{"compound": "InAl3STe5", "space_group": "Cm", "system": "at 4.5 GPa", "method": "DFT-HSE06", "computed band gap [eV]": 1.06}
{"compound": "VNiGe", "space_group": "P-6m2", "system": "shear strain of +3% between the [0001] and [1-100] directions", "method": "DFT-PBEsol", "computed band gap [eV]": 0.00}
{"compound": "ordered Ga0.875Al0.125Se0.625S0.375", "space_group": "P3m1", "system": "shear strain of +4.5% between the [1-100] and [11-20] directions", "method": "DFT (LDA)", "computed band gap [eV]": 1.08}
{"compound": "K2SnAs2", "space_group": "Ibam", "system": "uniaxial [010] strain of -0.8%", "method": "DFT-r2SCAN", "computed band gap [eV]": 1.32}
{"compound": "rock-salt CaO", "system": "(110)-plane biaxial strain: -3.6%, cell clamped out of plane", "experimental value": "unstrained CaO (Fm-3m): band gap 7.0 eV", "method": "DFT-HSE06", "computed band gap [eV]": 5.19}
{"compound": "V2CrRuN4", "space_group": "P3m1", "system": "uniaxial [1-100] strain of -3.6%", "method": "r2SCAN-L", "computed band gap [eV]": 0.00}
{"compound": "ZnS", "space_group": "P63mc", "system": "pressure: 10 GPa", "experimental value": "ZnS (zinc blende, F-43m) at ambient pressure: band gap 3.68 eV (direct, bulk)", "method": "DFT-HSE06", "computed band gap [eV]": 3.91}
{"compound": "Sr2TeSeV4O16", "space_group": "C2/m", "system": "pressure: 4.5 GPa", "method": "DFT-HSE06", "computed band gap [eV]": 2.15}